Compound & Space group & Case & expt. & Theory & Remark & Result \\
\hline
cubic AlN & F-43m & (110)-oriented surface, 12.4 Å slab & AlN (phase not stated): electron affinity 1.9 eV (clean surface, approximate) & DFT (LDA) & - & E_vac − E_CBM 3.30 eV \\
NiPt2Pd3Si2Ge & Pm & - & - & DFT (LDA) & doubtful: it includes the strain energy of another functional's geometry & excess enthalpy over a mechanical mixture of Pm Pd3Pt2NiGe3 and Pm Pd3Pt2NiSi3 -12.50 meV/atom \\
Sb2SSeTe & Pm & - & - & PBE+D3(BJ) & without LO-TO splitting & highest Γ-point phonon frequency 248 1/cm \\
CoAl & R-3m & (10-10) surface, 4.6 Å film & - & DFT-PBEsol & - & average nearest-neighbor distance ⟨dNN⟩ 2.361 Å; film thickness measured between the outermost atomic centers 3.802 Å; shortest nearest-neighbor distance 2.329 Å \\
W3NbC4 & Imm2 & (100)-oriented surface, 7.4 Å slab & - & DFT-PBE & - & γ_surf 3.30 J/m2 \\
W2VSi4Ge2 & Cm & - & - & DFT-PBEsol & - & near-Fermi-level density of states (DOS, window half-width ≈ 0.4 eV) 0.294 states/eV per atom; excess enthalpy over a mechanical mixture of C2/m VW2Si6 and C2/m VW2Ge6 24.68 meV/atom \\
Cs2PtCl5F & I4mm & - & - & r2SCAN+SOC & - & cell volume per atom 29.6 Å³/atom \\
NbO2 & C2/m & (100)-oriented surface, 6.2 Å slab & - & DFT (LDA) & doubtful: it includes the strain energy of another functional's geometry & γ_surf 1.71 J/m2 \\
SnSSe & Cm & ultrathin sheet, thickness 1 layer & - & PBE+D3 & doubtful & E_vac − E_CBM 5.19 eV \\
BaPd2SbBi & Pmm2 & neutral bismuth-site vacancy (4-fold site), supercell size: 30 atoms, reference: pure elements & - & DFT-PBE & - & defect formation energy 1.12 eV \\
rutile VO2 & - & (001)-oriented surface, 4.2 Å slab & - & DFT-PBE & - & magnetic moment per atom 0.11 Bohr magnetons per atom \\
HfZrCN & R3m & Sn substituting for Zr, 1 in 7 & - & DFT-r2SCAN & - & cell parameter a 3.264 Å; c-axis lattice parameter 16.02 Å; mean dopant-site bond length (CN = 6) 2.328 Å; relative variation of the volume per atom 0.336 % \\
HfS2 & P6_3/mmc & - & - & rev-vdW-DF2 & doubtful: the gap is so narrow that the bands may be crossed or inverted & calculated minimum direct band gap 0.885 eV \\
rocksalt SrSe & Fm-3m & - & volume 30.23 Å³/atom (diffraction) & MACE-MPA-0+D3(BJ) (machine-learned potential) & - & cell volume per atom 30.1 Å³/atom \\
L12 Ni3Mn & Pm-3m & (111)-oriented surface, 8.2 Å slab & - & DFT-PBE & - & γ_surf 2.00 J/m2 \\
Bi4P2Te5Se & P3m1 & neutral Te vacancy (site 2 of 5), 36-atom cell & - & DFT-HSE06 & doubtful: the step to a band edge, which was taken from another method's bands, may not hold here & calculated energy gap between occupied and unoccupied states 0.000 eV \\